DFT results

Crystal & Space group & Case & Method & Remark & Result & observed \\
\hline
ordered InSb$_{0.75}$As$_{0.25}$ & P-43m & - & DFT-PBEsol & doubtful: it includes the strain energy of another functional's geometry & energy of mixing ΔE$_{mix}$ (reference states: InSb and InAs, both in space group F-43m) 14.87 meV atom⁻¹ & - \\
gamma-TiAl & P4/mmm & point defect B$_{Al}$, 12.5% B substitution & DFT-r2SCAN & - & unit-cell parameter a 2.803 Å; c lattice constant 3.918 Å; doped-site bond distance d$_{avg}$, averaged over the 12 nearest neighbours 2.738 Å; atomic volume change ΔΩ/Ω$_{0}$ -4.258 % & - \\
LaNbInC & P6$_{3}$mc & point defect Al$_{In}$, 12.5% Al substitution & DFT-PBE & - & density of electronic states g(E) within roughly 0.4 eV on either side of the Fermi level 0.658 states/eV per atom & - \\
BAl3P2As2 & P3m1 & neutral Al-on-As antisite (next to 1 Al and 3 B), 32-atom cell, from the pure elements & PBEsol+D3(BJ) & - & defect formation energy 1.99 eV & - \\
Ga$_{2}$Al$_{2}$GeO$_{8}$ & C2/m & point defect N$_{O}$ (next to 1 Ga and 2 Ge), substituted fraction x = 1/16 & r²SCAN+rVV10 & - & cell spin magnetic moment 1 μ_B; largest single-site spin moment (m$_{max}$) 0.641 μ_B & - \\
CaNiZnP$_{2}$ & I-4m2 & - & DFT-r2SCAN & - & density of electronic states g(E) within roughly 0.4 eV on either side of the Fermi level 0.445 states/eV per atom & - \\
TiTaC2 & P4/mmm & (110) surface, 13.3 Å film & DFT-PBE & - & workfunction 3.79 eV & - \\
ordered Cd$_{0.5}$Zn$_{0.5}$O(11-20) surface & R3m & 6.9 Å slab & DFT-HSE06 & - & calculated band gap 2.20 eV & - \\
Ga2AlAs2Sb & Pmn21 & Ge substituting for Sb, 1 in 4 & DFT-PBEsol & - & unit-cell parameter a 4.018 Å; length of lattice vector b 12.31 Å; c lattice constant 5.867 Å; doped-site bond distance d$_{avg}$, averaged over the 4 nearest neighbours 2.469 Å; atomic volume change ΔΩ/Ω$_{0}$ -1.881 % & - \\
Ta$_{2}$NbAl$_{9}$ & C2/m & neutral point defect V$_{Ta}$, supercell size: 36 atoms, reference: pure elements & PET-OMat-S (machine-learned potential) & - & defect formation energy 2.03 eV & - \\
Ti2CN & R-3m & neutral O interstitial, 28-atom cell, from the pure elements & DFT (LDA) & - & defect formation energy 1.70 eV & - \\
WIr$_{3}$O$_{8}$ & Cmmm & neutral point defect V$_{O}$ (site 3 of 3), periodic cell with 24 atoms & DFT-PBE & - & mean outward NN displacement Δr around the defect -0.103 Å; displacement d$_{max}$ of the most displaced host atom 0.128 Å & - \\
Ga$_{2}$NP & P3m1 & point defect S$_{P}$, 25% S-doped, under -4.5% (0001) epitaxial strain & DFT-PBE & - & unit-cell parameter a 3.392 Å; c lattice constant 6.089 Å; doped-site bond distance d$_{avg}$, averaged over the 4 nearest neighbours 2.356 Å; atomic volume change ΔΩ/Ω$_{0}$ 0.951 % & - \\
SrAl$_{4}$ & I4/mmm & point defect Zr$_{Sr}$, substituted fraction x = 1/5 & optB88-vdW & - & density of electronic states g(E) within roughly 0.4 eV on either side of the Fermi level 0.433 states/eV per atom & - \\
SnPb2Mg3Se6 & C2/m & - & DFT-PBE & - & average volume per atom 25.1 Å³/atom & - \\
orthorhombic tridymite (SiO$_{2}$) & C222$_{1}$ & - & PET-OMAD-S (machine-learned potential) & - & average volume per atom 15.3 Å³/atom & volume 15.08 Å³/atom (diffraction) \\